First-principles data

compound  symmetry  system  functional  volume [Å³/atom]  experimental value
SrNi2Bi2  P21/m  -  DFT-PBE  23.1  -
trinickel silicide  Pm3̄m  at 10 GPa  revPBE  10.5  -
Sc₂GeSiO₇  Cm  -0.8% biaxial strain in the (001) plane  r²SCAN+rVV10  11.8  -
lithium lead iodide  Pm3̄m  -  PET-OMAD-S (machine-learned potential)  47.9  -
Pt₂GeSi  Pmma  +2% biaxial strain in the (001) plane  PET-OMAD-S (machine-learned potential)  15.5  -
Cs2MnAs2  Cmcm  -  DFT-PBE  35.2  -
InCuO  C2/c  at 5 GPa  DFT-PBEsol  16.0  -
barium yttrium tantalate  P4/mmm  -2% uniaxial strain along [110]  CHGNet 0.3.0 (machine-learned potential)  15.5  -
w-boron nitride  P6₃mc  +1% biaxial strain in the (0001) plane  DFT-PBE  6.1  unstrained BN (F-43m): volume = 5.91 Å³/atom (diffraction)
Hf2TiN2O  I4/mmm  at 16 GPa  DFT-PBE  10.4  -
Al4P2AsSb  Pmm2  -  PET-OMat-S (machine-learned potential)  23.6  -
1T-molybdenum disulfide  -  -  rev-vdW-DF2  17.6  MoS2 (R3m): volume = 17.73 Å³/atom (diffraction)
Hf₃Ta₅N₈  Pmm2  -  PET-OMat-S (machine-learned potential)  11.1  -
LiPbAlBi2  Pmmm  +2.4% biaxial strain in the (001) plane  DFT-PBEsol  33.2  -
InGaAsSb  R3m  -  PET-OMat-S (machine-learned potential)  29.8  -
copper indium oxide  P3m1  -  DFT (LDA)  13.2  CuInO2 (R-3m): volume = 13.60 Å³/atom (diffraction)
sodium carbonate  C2/m  -  DFT-PBE  12.0  volume = 11.39 Å³/atom (110 K, diffraction)
wurtzite lithium chloride  -  -  PET-MAD-S 1.6 (machine-learned potential)  20.5  LiCl (Fm-3m): volume = 17.00 Å³/atom (diffraction)
Sr₂HfTiO₆  P4/mmm  +2% biaxial strain in the (001) plane  DFT-PBEsol  13.2  -
epsilon-iron  -  -  EAM (force field)  11.9  Fe (Im-3m): volume = 11.76 Å³/atom (298 K, diffraction)
ScGaN2  R-3m  -  DFT-PBE  10.7  -
tetragonal lead titanate  -  -  DFT-PBE  14.0  volume = 12.66 Å³/atom (90 K, diffraction)
B2 NiAl  Pm-3m  -0.8% uniaxial strain along [001]  DFT-r2SCAN  11.7  unstrained NiAl (Pm-3m): volume = 11.96 Å³/atom (diffraction)
manganese selenide  P6₃/mmc  -  DFT-PBEsol  17.7  MnSe (P63mc): volume = 24.70 Å³/atom (diffraction)